As measured, AlNi (Pm-3m) has a volume of 11.96 Å³/atom (diffraction). Calculations on B2 AlNi (Pm-3m, No. 221) with DFT-PBEsol yield a cell volume per atom of 11.7 Å3/atom. With DFT (LDA), we obtain for SnGe2O6 (C222) a computed bandgap of 2.83 eV. Calculations on monoclinic W3GeSi5 (Cm, No. 8) with DFT-PBE yield a cell volume per atom of 13.9 Å3/atom. With optB86b-vdW, we obtain for B2 MnPt (Pm-3m) (remark: not the ground state) a magnetization M of 2.22 Bohr magnetons per atom. Calculations on orthorhombic SeBr4 (P212121, No. 19) with DFT (LDA) yield a hole effective mass mh* harmonically averaged over directions of 1.966 m0. With DFT-PBE, we obtain for In4AlP5 (R3m) (-1% biaxial strain in the (0001) plane) a unit cell dimension a of 4.104 Å, a unit-cell parameter c of 51.11 Å, a density of 4.285 g/cm³, an average nearest-neighbour interatomic distance of 2.501 Å, a distance from indium to the closest atom in its first coordination shell of 2.541 Å and a longest In–X distance (X = first-shell neighbor) of 2.587 Å. With RPBE, we obtain for orthorhombic MoW2Si6 (C222, No. 21) (under 2.5 GPa pressure) a computed bandgap of 0.00 eV. Measurements on Li2ZnSnS4 (Pc) find a band gap of 2.87 eV (powder, diffuse reflectance). With HSE06@PBE, we obtain for Li2ZnSnS4 (Pmn21) a computed Eg (direct) of 2.844 eV. Calculations on hexagonal GaHgHf (P-6m2, No. 187) with PW91 yield an electronic density of states near the Fermi level (within about 0.4 eV) of 0.438 states/eV per atom. With DFT (r2SCAN), we obtain for cubic GaOsBa2O6 (Fm-3m, No. 225) (remark: not the ground state) a bulk modulus B of 173 GPa. With DFT (r2SCAN), we obtain for Li2InSn (Fm-3m) (at 4 GPa) (remark: doubtful) a ⟨vF⟩ of 12.60 10⁵ m/s. As measured, unstrained RbCl (rocksalt, Fm-3m) has a band gap of 8.2 eV (80 K, direct, Γ15(3/2)-Γ1 interband threshold, optical absorption). With DFT (LDA), we obtain for rock-salt RbCl (Fm-3m) (+3% biaxial strain in the (001) plane, other dimensions held) a computed Eg (direct) of 4.370 eV.